AgPd(IO3)3 (P-1): calculated and measured properties

Volume
- calculated, r²SCAN+D3: 15.25 Å³/atom
- calculated, optB88-vdW: 15.56 Å³/atom
- calculated, vdW-DF-cx: 15.06 Å³/atom
- calculated, PBE+D3: 15.57 Å³/atom
- calculated, PBE0: 16.7 Å³/atom
- calculated, optB86b-vdW: 15.27 Å³/atom
- calculated, r²SCANh: 15.71 Å³/atom
- calculated, rev-vdW-DF2: 15.39 Å³/atom
- calculated, r2SCAN: 15.76 Å³/atom
- calculated, revPBE+D3: 15.64 Å³/atom
- calculated, SCAN: 15.49 Å³/atom
- calculated, LDA: 14.29 Å³/atom
- calculated, r²SCAN+D4: 15.27 Å³/atom
- calculated, HSEsol: 15.42 Å³/atom
- measured: 15.61 Å³/atom (173 K, diffraction)